Simulation summary

[HSE06+D3(BJ)] InGaSe2Te (Cm) (remark: doubtful: the run may have ended in a false, metastable or unconverged electronic or spin state): calculated minimum vertical band gap = 0.276 eV
[LDA] MgMoN2 (P63/mmc), at 3 GPa: cell volume per atom = 9.2 A^3/atom; vs lab value: MgMoN2 (P63/mmc) at ambient pressure: volume 9.68 Å³/atom (298 K, diffraction)
[PBE0] BeO (Pm-3n), under an applied pressure of 15 GPa: calculated minimum vertical band gap = 8.099 eV; vs lab value: BeO (wurtzite, P63mc) at ambient pressure: band gap 10.6 eV
[rVV10] AsSe (C2/m), on the lattice of AuSe: average nearest-neighbor distance = 2.910 Å, average distance from the As site to its first coordination shell = 2.910 Å
[LDA] GeTe (Pmn21) (remark: doubtful): lowest zone-centre optic mode frequency (negative when imaginary) = -57.62 cm^-1
[PBEsol] Ca2MgSe3 (Cc): speed of sound (shear waves, polycrystal) = 1.407 km s⁻¹, Debye temperature from elastic constants = 150.8 K
[HSE06] Na2InRhCl6 (R3): mass density = 3.023 g/cc, average nearest-neighbor distance = 2.604 Å, a-axis lattice constant = 6.703 Å, c lattice constant = 20.18 Å, mean distance d_avg of the 6 nearest atoms from the In site = 2.539 Å
[r2SCAN] Al5N4As (Imm2): lowest zone-centre optic mode frequency (negative when imaginary) = 123.3 cm^-1
[r2SCAN] Ca2AgSi (Fm-3m): cell volume per atom = 23.8 A^3/atom
[PBEsol] AgLiMgO2 (C2/m): CBM effective mass = 0.35 m_e
[HSE06] Nb2IrRh (P4/mmm): density of states N(E) averaged over approximately EF ± 0.2 eV = 0.680 states/eV per atom, mean magnitude of the group velocity on the Fermi surface = 6.045 10⁵ m/s
[PBEsol+DMFT] SrNi2Ge (P63/mmc): largest screened d-shell local moment in the paramagnetic phase = 0.059 Bohr magnetons, max. instantaneous d moment = 0.943 Bohr magnetons, quasiparticle mass enhancement 1/Z = 1.258
[HSE06] Fe2Co3Ge (P-3m1), -1% [0001] uniaxial strain: magnetic moment per atom = 1.83 μB per atom
[MACE-MPA-0 (machine-learned potential)] Ge2AlTaO6 (R-3m): ΔHf = -2.19 eV per atom
[PET-OMat-S (machine-learned potential)] Ba4Tl3InP4 (Cm): bulk elastic modulus = 31 GPa
[HSE12s] hexagonal BN, shear strain of +2.4% between the [11-20] and [0001] directions: calculated bandgap = 5.67 eV; vs lab value: unstrained BN (hexagonal, P63/mmc): band gap 5.8 eV (direct)